Calculated properties

Within PBEsol, Al1 Ga2 In3 P6 [Cm] is found to have a mean atomic volume of 22.7 Å3/atom.
Al1 B2 N4 Sc1 [R3m] was studied in PET-OMAD-S (machine-learned potential) (remark: without LO-TO splitting), where its maximum zone-center phonon frequency (no LO-TO splitting) equals 1111 1/cm.
brannerite-type ZnV2O6 [C2/m] (-1.2% uniaxial strain along [010]) was studied in PBEsol, where its mean atomic volume equals 10.9 Å3/atom. Experimentally, unstrained ZnV2O6 (C2) has a volume of 11.07 Å³/atom (diffraction).
Within vdW-DF-cx, Li2 O6 Sn1 W1 [R3] is found to have a formation energy per atom of -2.15 eV atom⁻¹.
As4 Rb7 V1 [Pmn2_1] was studied in PBE, where its formation energy per atom equals -0.36 eV atom⁻¹.
YSc4InN6 [Cm] (+2% biaxial strain in the (100) plane) was studied in PET-OMAD-S (machine-learned potential), where its mean atomic volume equals 12.2 Å3/atom.
InGaAlAs3 [P3m1] was studied in PET-MAD-S 1.6 (machine-learned potential), where its compression modulus equals 62 GPa.
Co1 Mn1 O6 Y2 [P-6m2] was studied in MACE-MPA-0 (machine-learned potential) (remark: not the ground state), where its elastic stiffness c44 equals 88.90 GPa.
Ge3 Ni3 Pd1 Si1 [Pm] (uniaxial strain ∥ [100]: +2.4%) was studied in LDA, where its mean density of states in a window of roughly ±0.2 eV centred on E_F equals 0.313 states/eV per atom and its applied uniaxial stress (σ > 0 for tension) equals 3.451 GPa.
Fe3 O6 S1 [R3] was studied in LDA, where its mean atomic volume equals 10.7 Å3/atom.
Within PET-OMAD-S (machine-learned potential), Co3NiGe4 [R3] (-0.8% biaxial strain in the (0001) plane) is found to have an elastic strain energy of 1.460 meV atom⁻¹ and an average in-plane stress (σ_xx + σ_yy)/2 (tensile > 0) of -2.459 GPa.
As1 Fe2 Li2 P1 [P4mm] was studied in PBE, where its mean density of states in a window of roughly ±0.2 eV centred on E_F equals 0.564 states/eV per atom.
C1 Ge1 Pb2 [R3m] was studied in PET-OMAD-S (machine-learned potential), where its compression modulus equals 51 GPa.
Within r²SCAN+rVV10, 3R-tantalum diselenide is found to have a calculated bandgap energy of 0.00 eV. Measurements on it find a band gap of 0 eV (a metal, no gap).
ordered In0.4Ga0.6As [I-4m2] (uniaxial strain ∥ [110]: +2.25%) was studied in LDA, where its elastic strain energy equals 2.554 meV atom⁻¹ and its applied uniaxial stress (σ > 0 for tension) equals 1.546 GPa.
GeTeSe4 [Cmmm] (at 1.5 GPa) was studied in PBEsol, where its a equals 8.810 angstrom, its unit cell dimension b equals 9.036 angstrom, its c lattice constant equals 3.852 angstrom, its volumetric mass density equals 5.590 g/cm^3 and its average nearest-neighbor distance ⟨d_NN⟩ equals 2.585 angstrom.